{"formula": "ferrous chloride (FeCl₂)", "sg": "P2₁", "xc": "rVV10", "remark": "not the ground state", "magnetic moment [μB per atom]": 0.00, "experimental value": "FeCl2 (R-3m): saturation moment per atom 1.467 μB (single crystal, in a saturating field, 4.2 K, saturation magnetisation above the metamagnetic transition)"}
{"formula": "Hf1 Pd1 Si1", "sg": "Pnma", "case": "+3% (001) biaxial strain, out-of-plane dimension fixed", "xc": "PET-MAD-S 1.6 (machine-learned potential)", "elastic strain energy [meV atom⁻¹]": 32.28, "half-trace of the in-plane stress tensor (compression negative) [GPa]": 10.17}
{"formula": "Hf3 O2 Sb4 Zr1", "sg": "Amm2", "xc": "DFT-LDA", "density of states within about 0.2 eV of the Fermi energy [states/eV per atom]": 0.181}
{"formula": "Ni9 Ti1 Y1 Zr1", "sg": "R3m", "case": "biaxial ε_∥ = -1%, (0001) plane", "xc": "HSE06 hybrid DFT", "computed bandgap [eV]": 0.00}
{"formula": "CsCl-type AgSc", "case": "biaxial ε_∥ = +1%, (001) plane", "xc": "r2SCAN meta-GGA", "remark": "without LO-TO splitting", "top zone-centre optical mode [1/cm]": 164}
{"formula": "C₁₄H₁₂O₈S₄", "sg": "P1̄", "xc": "M06-2X", "computed minimum direct energy gap [eV]": 4.004}
{"formula": "Ba2MgS2Br2", "sg": "I4/mmm", "case": "+1.2% biaxial strain in the (001) plane", "xc": "r2SCANh", "computed bandgap [eV]": 3.66}
{"formula": "Ag1 In6 Ni1 Pd4", "sg": "I4/mmm", "xc": "r2SCAN+rVV10", "formation enthalpy [eV per atom]": -0.39}
{"formula": "Ge1 Pt4 Si2 Sn1 Zr4", "sg": "Pm", "xc": "DFT (PBEsol)", "orientationally averaged effective hole mass (harmonic average) [mₑ]": 0.494}
{"formula": "Fe5 Ir1 Si2", "sg": "P4̄m2", "xc": "AM05", "formation enthalpy [eV per atom]": -0.41}
{"formula": "Li2 Mo1 Te4", "sg": "I4̄2m", "xc": "evGW@r2SCAN", "computed minimum direct energy gap [eV]": 1.905}
{"formula": "ordered In₀.₂Sc₀.₈N", "sg": "I4/m", "xc": "PET-MAD-S 1.6 (machine-learned potential)", "formation enthalpy [eV per atom]": -1.76}